Relaxed structures from a DFT study of β-Ga2O3 (C2/m) with P on 8.33% of the Ga sites (3.2×10²¹ cm⁻³); periodic array of neutral dopants, site beside 4 O, at the undoped r2SCAN lattice

They can include metastable forms, forms that only their symmetry keeps from distorting, and reference structures, such as a clean host or a free molecule. Many lattices were held, and may come from another functional.

A doped cell (11 Ga, 18 O and 1 P atoms), relaxed in r2SCAN on the undoped crystal's lattice:
30
Lattice="-1.3886 0 5.6408 6.1282 4.5596 0.0024 -6.1282 4.5596 -0.0024" pbc="T T T"
O 1.834 3.04 0.213
O -4.114 4.557 0.409
O 2.014 6.082 0.411
Ga -2.199 1.545 0.95
Ga -2.199 4.534 0.95
P -2.036 7.599 1.274
O -0.332 1.503 1.36
O -0.332 4.577 1.36
Ga 0.666 3.04 1.619
O -0.346 7.599 1.595
Ga -5.424 4.591 1.695
Ga 0.704 6.048 1.697
O -2.563 3.04 2.167
O 3.704 4.366 2.213
O -2.424 6.273 2.21
O 1.242 3.04 3.366
O -5.03 4.547 3.454
O 1.098 6.092 3.457
Ga -2.081 3.04 3.949
Ga -2.056 6.07 4.048
Ga 4.072 4.569 4.05
O -1.065 1.527 4.173
O -1.065 4.552 4.173
O -1.13 7.599 4.462
Ga 0.833 1.567 4.598
Ga 0.833 4.512 4.598
Ga 0.805 7.599 4.607
O 2.662 4.849 5.138
O -3.466 5.79 5.135
O -3.431 3.04 5.249

A doped cell (11 Ga, 18 O and 1 P atoms), relaxed in r2SCAN on the undoped crystal's lattice:
30
Lattice="-1.3886 0 5.6408 6.1282 4.5596 0.0024 -6.1282 4.5596 -0.0024" pbc="T T T"
O -4.133 4.582 0.33
O 1.995 6.057 0.333
O 1.83 3.04 0.556
Ga -2.258 1.547 1.062
Ga -2.258 4.532 1.062
Ga -2.21 7.599 1.092
O -0.237 1.704 1.216
O -0.237 4.375 1.216
O -0.287 7.599 1.412
Ga -5.465 4.614 1.634
Ga 0.664 6.025 1.636
P 0.661 3.04 1.689
O -2.597 3.04 2.21
O 3.604 4.586 2.243
O -2.524 6.053 2.24
O -4.973 4.584 3.4
O 1.155 6.055 3.402
Ga -2.087 3.04 3.995
O 1.678 3.04 4.024
Ga 3.985 4.552 4.034
Ga -2.143 6.087 4.031
O -1.063 1.524 4.176
O -1.063 4.556 4.176
O -1.118 7.599 4.293
Ga 0.786 7.599 4.54
Ga 0.831 1.511 4.599
Ga 0.831 4.568 4.599
O -3.483 3.04 5.247
O 2.79 4.672 5.455
O -3.338 5.967 5.453

A doped cell (11 Ga, 18 O and 1 P atoms), relaxed in r2SCAN on the undoped crystal's lattice:
30
Lattice="-1.3886 0 5.6408 6.1282 4.5596 0.0024 -6.1282 4.5596 -0.0024" pbc="T T T"
O -4.142 4.578 0.368
O 1.986 6.061 0.371
Ga -2.278 1.545 1.066
Ga -2.278 4.534 1.066
Ga -2.172 7.599 1.06
O -0.284 7.599 1.372
O -0.359 1.682 1.577
O -0.359 4.398 1.577
P 0.637 3.04 1.699
Ga -5.469 4.614 1.661
Ga 0.659 6.025 1.663
O 3.603 4.564 2.217
O -2.525 6.075 2.215
O -2.651 3.04 2.266
O 0.97 3.04 3.245
O -4.997 4.568 3.429
O 1.131 6.071 3.431
Ga -2.086 3.04 4.033
Ga 4.099 4.601 3.987
Ga -2.029 6.038 3.985
O -1.093 7.599 4.267
O -1.057 1.552 4.357
O -1.057 4.528 4.357
Ga 0.87 1.506 4.6
Ga 0.87 4.573 4.6
Ga 0.798 7.599 4.588
O -3.474 3.04 5.314
O 2.812 4.748 5.291
O -3.316 5.891 5.289
O 1.075 3.04 5.628

A doped cell (11 Ga, 18 O and 1 P atoms), relaxed in r2SCAN on the undoped crystal's lattice:
30
Lattice="-1.3886 0 5.6408 6.1282 4.5596 0.0024 -6.1282 4.5596 -0.0024" pbc="T T T"
O -4.123 4.561 0.327
O 2.006 6.078 0.33
O 1.88 3.04 0.663
Ga -2.282 1.545 1.048
Ga -2.282 4.535 1.048
Ga -2.167 7.599 1.095
O -0.277 7.599 1.344
O -0.154 1.764 1.454
O -0.154 4.316 1.454
Ga -5.424 4.57 1.647
Ga 0.704 6.069 1.65
P 0.721 3.04 1.696
O -2.592 3.04 2.211
O 3.673 4.597 2.206
O -2.456 6.042 2.204
O 1.189 3.04 3.179
O -4.925 4.551 3.403
O 1.203 6.088 3.405
Ga -2.121 3.04 3.991
Ga 4.036 4.568 4.016
Ga -2.092 6.071 4.014
O -1.081 7.599 4.245
O -1.076 1.544 4.305
O -1.076 4.536 4.305
Ga 0.813 1.446 4.569
Ga 0.813 4.633 4.569
Ga 0.804 7.599 4.562
O -3.445 3.04 5.319
O 2.645 4.506 5.303
O -3.483 6.133 5.301

A doped cell (11 Ga, 18 O and 1 P atoms), relaxed in r2SCAN on the undoped crystal's lattice:
30
Lattice="-1.3886 0 5.6408 6.1282 4.5596 0.0024 -6.1282 4.5596 -0.0024" pbc="T T T"
O 2.164 3.04 0.196
O -4.114 4.557 0.344
O 2.014 6.082 0.346
Ga -2.245 1.556 0.98
Ga -2.245 4.524 0.98
Ga -2.223 7.599 1.029
O -0.189 1.727 1.434
O -0.189 4.352 1.434
O -0.268 7.599 1.363
Ga -5.414 4.6 1.664
Ga 0.714 6.039 1.666
O -2.789 3.04 2.157
O 3.682 4.61 2.169
O -2.446 6.029 2.166
P -0.091 3.04 2.39
O 1.27 3.04 3.169
O -5.004 4.613 3.441
O 1.125 6.026 3.444
Ga -1.974 3.04 3.891
Ga 4.053 4.562 3.962
Ga -2.075 6.077 3.959
O -1.092 7.599 4.239
O -1.109 1.466 4.432
O -1.109 4.614 4.432
Ga 0.816 7.599 4.539
Ga 0.802 1.51 4.711
Ga 0.802 4.569 4.711
O -3.416 3.04 5.231
O 2.744 4.622 5.273
O -3.385 6.017 5.271
